## trigonal zirconium tantalum carbide (ZrTa₂C₃) [P3̄m1]
DFT-LDA results
remark: doubtful: it includes the strain energy of another functional's geometry
E_form: -0.80 eV per atom

## trigonal lead tantalum oxide (PbTa₂O₆) [P3̄1m]
DFT (PBEsol) results
E_form: -2.58 eV per atom

## rhombohedral platinum nickel silicide (PtNiSi₄) [R3̄m]
LAK results
remark: doubtful: it includes the strain energy of another functional's geometry
E_form: -0.22 eV per atom

## wurtzite CdSe [P63mc]
r2SCAN meta-GGA results
E_form: -0.75 eV per atom
measured: formation enthalpy = -32.6 kcal/mol (300 K)

## cubic CaSiF₆ [Fm3̄m]
r2SCAN meta-GGA results
E_form: -3.77 eV per atom
measured: CaSiF6 (tetragonal): formation enthalpy = -2824 kJ/mol (298.15 K)

## trigonal intermetallic Ag₂CuAl [P3m1]
r2SCAN meta-GGA results
E_form: 0.00 eV per atom

## ScP2 [P6/mmm]
revPBE results
E_form: -0.48 eV per atom

## TiTaCu2 [P-6m2]
r2SCAN+SOC results
E_form: 0.23 eV per atom

## fluorite-type PtAl₂
r2SCAN meta-GGA results
E_form: -0.97 eV per atom
measured: formation enthalpy = -252 kJ/mol (quoted from the de Boer and Pretorius compilations)

## hexagonal rhenium phosphide (ReP₂) [P6₃/mmc]
DFT (PBE) results
E_form: 0.20 eV per atom

## orthorhombic intermetallic TaW₃ [Cmmm]
DFT-LDA results
E_form: -0.07 eV per atom

## tetragonal titanium tantalum germanide (TiTaGe₂) [P4/mmm]
DFT-LDA results
E_form: -0.24 eV per atom

## rhombohedral intermetallic W₅Nb₃ [R32]
AM05 results
E_form: 0.08 eV per atom

## rhombohedral rubidium lanthanum sulfide (RbLaS₂) [R3̄m]
r2SCAN meta-GGA results
remark: doubtful: it includes the strain energy of another functional's geometry
E_form: -2.20 eV per atom

## AuIn2 [Fm-3m]
PBE+SOC results
E_form: -0.25 eV per atom
measured: formation enthalpy = -0.26 eV/atom (298.15 K)

## hexagonal aluminum tungsten carbide (AlWC₂) [P6̄m2]
r2SCAN meta-GGA results
E_form: 0.08 eV per atom